First-principles data

crystal & symmetry & method & remark & volume per atom [A^3/atom] & observed \\
\hline
AlGaMn & Amm2 & DFT-HSE06 & doubtful & 18.0 & - \\
Ga$_2$In$_3$P$_2$Sb$_3$ & R3m & PET-OMAD-S+D3(BJ) (machine-learned potential) & - & 27.5 & - \\
CaMgF4 & I41md & PBE0 & - & 13.4 & - \\
La5RuTe4 & I4/m & PET-OMAD-S (machine-learned potential) & - & 31.5 & - \\
perovskite rubidium copper trifluoride & I4/mcm & SevenNet-l3i5 (machine-learned potential) & - & 15.1 & - \\
NiPtFe$_2$ & R$\bar{3}$m & PET-OMat-S (machine-learned potential) & - & 12.8 & - \\
RhAg2Zn5 & I4/mmm & PET-MAD-S 1.6 (machine-learned potential) & - & 14.5 & - \\
Sr2Pb4O4BrCl3 & P1 & DFT (LDA) & - & 22.7 & - \\
Hf2Zr2TiSe10 & Cm & HSE06+D3 & - & 25.1 & - \\
HfZrTiVTe8 & Cm & r2SCAN+D3(BJ) & - & 28.4 & - \\
Ca$_3$La$_6$B$_2$CSn$_3$ & C2/m & PET-OMAD-S (machine-learned potential) & - & 27.3 & - \\
high-temperature barium germanate & - & DFT-HSE06 & - & 17.1 & - \\
Yb3AuIn3Ge2 & P-62m & DFT-r2SCAN & - & 22.8 & volume = 22.77 Å³/atom (293 K, diffraction) \\
Lu6PS4 & Cmcm & r2SCAN+rVV10 & - & 20.0 & - \\
YSc2Ag3S6 & P31m & DFT-HSE06 & - & 21.8 & - \\
Pb3Zn2S2Te3 & Cm & PET-OMat-S (machine-learned potential) & - & 32.5 & - \\